Simulation summary

Crystal & Symmetry & Case & Method & Volume [Å³ per atom] & experiment \\
\hline
LaTiO3 & P3m1, no. 156 & - & DFT (PBE) & 14 & LaTiO3 (Pm-3m): volume 12.05 Å³/atom (diffraction) \\
cubic CsPbF3 & Pm-3m, no. 221 & -0.5% strain applied along the [111] axis & DFT-LDA & 21 & unstrained CsPbF3 (Pm-3m): volume 22.12 Å³/atom (diffraction) \\
YScAlN3 & P3m1, no. 156 & +1.2% strain applied along the [1-100] axis & PET-OMAD-S (machine-learned potential) & 11 & - \\
Mn3C & Pnma, no. 62 & - & PET-OMat-S (machine-learned potential) & 9 & - \\
ordered Hf0.25Zr0.25Ti0.5Se2 & Cmm2, no. 35 & - & DFT (PBE) & 25 & - \\
TlCdI3 & Cmcm, no. 63 & - & PET-MAD-S 1.6 (machine-learned potential) & 37 & - \\
FeMn & Pm-3m, no. 221 & under 10 GPa & DFT (PBEsol) & 10 & - \\
ZnGeN2 & R3m, no. 160 & - & r2SCAN meta-GGA & 12 & ZnGeN2 (Pna21): volume 11.40 Å³/atom (diffraction) \\
Mg3Cu3Bi4 & P-43m, no. 215 & - & DFT-LDA & 26 & - \\
Mg3Si2GeSb6 & P31m & - & MACE-MPA-0 (machine-learned potential) & 32 & - \\
hcp Lu & - & - & r2SCAN meta-GGA & 29 & volume 29.69 Å³/atom (diffraction) \\
ordered In0.2Ga0.8As0.2Sb0.8 & R3m, no. 160 & biaxially strained by -1% in the (0001) plane & PET-OMat-S (machine-learned potential) & 30 & - \\